With DFT (PBEsol), we obtain for Al₃Ir (P-3m1, no. 164) an average volume per atom of 15.1 Å³ per atom.
With r2SCAN meta-GGA, we obtain for TiSi4C5 (I-4m2) an average volume per atom of 10.9 Å³ per atom.
With HISS+SOC, we obtain for CuRh₂Ta (Fm-3m, no. 225) an average volume per atom of 14.0 Å³ per atom.
In experiments on unstrained CrSi2 (P6422), the volume is 12.02 Å³/atom (diffraction). Calculations on C40 CrSi2 (P6222) (-3% biaxial strain in the (0001) plane) with BLYP yield an average volume per atom of 11.9 Å³ per atom.